{"formula": "1T-LiTiS2", "sg": "#164", "xc": "DFT (PBEsol)", "phonon-limited basal-plane resistivity at room temperature [μΩ·cm]": 58.71, "c-axis electron-phonon resistivity at room temperature [μΩ·cm]": 210.3, "electron-phonon coupling constant λ": 0.699, "300 K electron mean free path [nm]": 1.983}
{"formula": "AlAg", "sg": "#156", "case": "in the AlCu lattice", "xc": "DFT (PBEsol)", "phonon-limited basal-plane resistivity at room temperature [μΩ·cm]": 5.955, "c-axis electron-phonon resistivity at room temperature [μΩ·cm]": 5.748, "electron-phonon coupling constant λ": 0.306, "300 K electron mean free path [nm]": 23.89}
{"formula": "AlB2-type YB2", "case": "P = 3 GPa", "expt.": "YB2 (P6/mmm) at ambient pressure: resistivity 39 μΩ cm (single crystal, in the basal plane, 293 K), resistivity 39 μΩ cm (300 K)", "xc": "DFT (r2SCAN)", "phonon-limited basal-plane resistivity at room temperature [μΩ·cm]": 13.45, "c-axis electron-phonon resistivity at room temperature [μΩ·cm]": 15.13, "electron-phonon coupling constant λ": 0.407, "300 K electron mean free path [nm]": 10.12}
{"formula": "SrGa4", "sg": "#139", "xc": "DFT (r2SCAN)", "phonon-limited basal-plane resistivity at room temperature [μΩ·cm]": 14.77, "c-axis electron-phonon resistivity at room temperature [μΩ·cm]": 46.83, "electron-phonon coupling constant λ": 0.347, "300 K electron mean free path [nm]": 12.36}
{"formula": "B2 LuAu", "sg": "#221", "case": "ε_biax = -1.5% in the (001) plane", "xc": "DFT (r2SCAN)", "phonon-limited basal-plane resistivity at room temperature [μΩ·cm]": 17.66, "c-axis electron-phonon resistivity at room temperature [μΩ·cm]": 17.50, "electron-phonon coupling constant λ": 0.472, "300 K electron mean free path [nm]": 6.490}
{"formula": "hcp Zn", "sg": "P63/mmc", "case": "+2.4% biaxial strain in the (0001) plane, other dimensions held", "expt.": "unstrained Zn (P63/mmc): resistivity 6.1 μΩ cm (single crystal, along c), electron–phonon coupling constant 0.38 (by McMillan's formula, from Tc and Debye temperature, mu* = 0.1); unstrained Zn (hexagonal, P63/mmc): resistivity 5.8 μΩ cm (single crystal, in the basal plane)", "xc": "DFT (r2SCAN)", "phonon-limited basal-plane resistivity at room temperature [μΩ·cm]": 8.955, "c-axis electron-phonon resistivity at room temperature [μΩ·cm]": 7.268, "electron-phonon coupling constant λ": 0.554, "300 K electron mean free path [nm]": 12.31}
{"formula": "RhCu", "sg": "#156", "xc": "DFT (PBEsol)", "phonon-limited basal-plane resistivity at room temperature [μΩ·cm]": 10.85, "c-axis electron-phonon resistivity at room temperature [μΩ·cm]": 13.35, "electron-phonon coupling constant λ": 0.313, "300 K electron mean free path [nm]": 7.180}
{"formula": "LaNi2B2C", "sg": "I4/mmm", "xc": "DFT (PBEsol)", "phonon-limited basal-plane resistivity at room temperature [μΩ·cm]": 12.84, "c-axis electron-phonon resistivity at room temperature [μΩ·cm]": 21.62, "electron-phonon coupling constant λ": 0.292, "300 K electron mean free path [nm]": 8.886}